Computed values

According to rev-vdW-DF2, K2Tl2OBr2 (I4/mmm, no. 139) has a volume per atom of 33 Å^3/atom.
Experiment gives Zr(HPO3)2 (P-3m1) a volume of 12.89 Å³/atom (diffraction). According to r²SCAN+rVV10, zirconium phosphite (P-3m1, no. 164) has a volume per atom of 12 Å^3/atom.
According to DFT (r2SCAN), Ti5(CN2)N5 (P4/mmm) has a volume per atom of 10 Å^3/atom.
As measured, CeNiGe (Pnma) has a volume of 18.83 Å³/atom (diffraction). At the DFT (r2SCAN) level, CeNiGe (Pnma, no. 62) shows a volume per atom of 19 Å^3/atom.
According to DFT (r2SCAN), ScZnPS (P3m1, no. 156) has a volume per atom of 19 Å^3/atom.
According to BEEF-vdW, Pd6Ga2P (P-62m, no. 189) has a volume per atom of 15 Å^3/atom.
In the lab, YRh2Ge2 (I4/mmm) shows a volume of 17.18 Å³/atom (diffraction). According to DFT (r2SCAN), YRh2Ge2 (I4/mmm, no. 139) has a volume per atom of 17 Å^3/atom.
At the r²SCAN+rVV10 level, Cs2LiScBr6 (P-3m1, no. 164) shows a volume per atom of 32 Å^3/atom.
According to DFT (r2SCAN), Na5Lu6AuS12 (C2, no. 5) has a volume per atom of 22 Å^3/atom.
According to DFT (r2SCAN), MgAlB4 (P6/mmm, no. 191) has a volume per atom of 9 Å^3/atom.
According to DFT (r2SCAN), Ta2N (P-31m) has a volume per atom of 13 Å^3/atom.
According to DFT (r2SCAN), AgMgCl3 (R-3) has a volume per atom of 22 Å^3/atom.
According to DFT (r2SCAN), BaSc2Cu7 (R-3m, no. 166) has a volume per atom of 19 Å^3/atom.
According to DFT (r2SCAN), PbBiVO5 (C2/m, no. 12) has a volume per atom of 15 Å^3/atom.
At the DFT (r2SCAN) level, Ca2(PO4)Br (Pbcm, no. 57) shows a volume per atom of 15 Å^3/atom.
Experiment gives ZnP2O6 (C2/c) a volume of 11.31 Å³/atom (diffraction). At the DFT (r2SCAN) level, α-zinc metaphosphate shows a volume per atom of 11 Å^3/atom.
According to r²SCAN+rVV10, Ba2YAgSi2 (P-4m2, no. 115) has a volume per atom of 29 Å^3/atom.
According to DFT (r2SCAN), Ca2AgGa (Amm2, no. 38) has a volume per atom of 26 Å^3/atom.
At the DFT (PBE) level, CsRhPb4 (I4/mcm, no. 140) shows a volume per atom of 36 Å^3/atom.
When LaCuO2 (R-3m) is measured, the volume is 18.10 Å³/atom (diffraction). According to DFT (r2SCAN), 3R-LaCuO2 has a volume per atom of 18 Å^3/atom.
At the DFT (r2SCAN) level, Ti4NbSn3 (P-31m, no. 162) shows a volume per atom of 19 Å^3/atom.
In the lab, RbHoO2 (R-3m) shows a volume of 16.76 Å³/atom (diffraction). At the DFT (r2SCAN) level, RbHoO2 (R-3m) shows a volume per atom of 17 Å^3/atom.
According to r²SCAN+rVV10, YPt (Pm-3m) has a volume per atom of 21 Å^3/atom.
According to r²SCAN+rVV10, La4In (I4/m, no. 87) has a volume per atom of 32 Å^3/atom.